DFT results

α-SnS (Pnma) (+1% biaxial strain in the (100) plane) was studied in LDA, where its volume equals 23.3 Å³/atom. Measurements on unstrained SnS (Pnma) find a volume of 24.54 Å³/atom (diffraction).
Within HSE06+D3(BJ), TiPt3S6Se2 (P3m1, No. 156) is found to have a volume of 18.2 Å³/atom.
NiAs-type ScTe (-2% uniaxial strain along [1-100]) was studied in LDA, where its volume equals 23.8 Å³/atom.
TaMoGe2Si2 (Amm2) was studied in PBEsol, where its volume equals 14.6 Å³/atom.
MgSrZnN2 (I4mm, No. 107) was studied in r2SCAN, where its volume equals 16.2 Å³/atom.
InBiO4 (Cmmm) was studied in vdW-DF3-opt1, where its volume equals 13.6 Å³/atom.
Within r2SCAN, MgAu2SiSe4 (Pmn21) is found to have a volume of 25.1 Å³/atom.
CuGaSe2 (P42/m, No. 84) was studied in PET-OMAD-S (machine-learned potential), where its volume equals 25.9 Å³/atom. When CuGaSe2 (I-42d) is measured, the volume is 21.76 Å³/atom (293 K, diffraction).